Calculated properties

At the DFT-PBEsol level, Hf2ZrGe2O10 (space group R3m) shows an energy of formation of -2.59 eV/atom.
According to DFT-HSE06, zinc-blende AlP (space group F-43m, No. 216) (+2.4% biaxial strain in the (110) plane) has a theoretical smallest direct gap of 3.437 eV. In the lab, unstrained AlP (zincblende, F-43m) shows a smallest direct gap of 3.62 eV (298 K).
According to DFT-PBE, In3AlO6 (space group R3) (-1.2% biaxial strain in the (10-10) plane) has an energy relative to the unstrained cell of 3.088 meV/atom and a mean in-plane stress, positive in tension of -3.223 GPa.
At the MACE-MPA-0+D3(BJ) (machine-learned potential) level, β-KBiS2 (P2/m order with 50% unlike pairs) shows a volume of 26.6 Å³/atom. When KBiS2 (R-3m) is measured, the volume is 27.18 Å³/atom (293 K, diffraction).
According to DFT-PBEsol, HfSi2N4 (space group Cc, No. 9) (at 4 GPa) has a volume of 10.4 Å³/atom.
At the PET-OMAD-S (machine-learned potential) level, wurtzite AlSb shows an energy relative to the zinc blende structure of 3.36 meV/atom.
At the AM05 level, HfIn (space group Pm-3m, No. 221) shows a density of states within about 0.2 eV of the Fermi level of 1.243 states/eV per atom and a mean Fermi velocity of 3.799 10⁵ m/s.
At the DFT (LDA) level, wurtzite GaAs shows an elastic constant C33 of 163.7 GPa, an elastic constant C44 of 35.30 GPa, a Poisson's ratio (Hill average) of 0.259, a Vickers hardness (empirical estimate) of 6.606 GPa, a longitudinal speed of sound in a polycrystal of 4.996 km/s and a transverse speed of sound in a polycrystal of 2.851 km/s. In experiments on GaAs (F-43m), the Poisson's ratio is 0.24 and the transverse speed of sound is 3.35 km/s (single crystal, 300 K, piezoelectrically active shear mode). In experiments on GaAs (cubic, F-43m), the longitudinal speed of sound is 5.2 km/s. In experiments on GaAs (phase not stated), the Knoop hardness is 750 kgf/mm² (single crystal, 25 g indentation load).